DFT results

We ran DD-PBE0 on 1T-PtS2 (space group P-3m1) and found that its calculated band gap is 1.02 eV. Experiment gives it a band gap of 0.7 eV (powder, quoted from Hulliger).
We ran PBEsol on Au3InSb2 (space group Cmcm) (+2% uniaxial strain along [100], other dimensions held) and found that its calculated band gap is 0.00 eV.
We ran evGW0@r²SCAN on alpha-cristobalite GeO2 (space group P41212) (-0.8% [110] uniaxial strain) and found that its calculated band gap is 6.72 eV. Measurements on unstrained GeO2 (rutile, P42/mnm) find a band gap of 4.68 eV.
When BaMg2Ag4 (space group I4/mmm) is calculated with HSE06, the calculated band gap is 0.00 eV.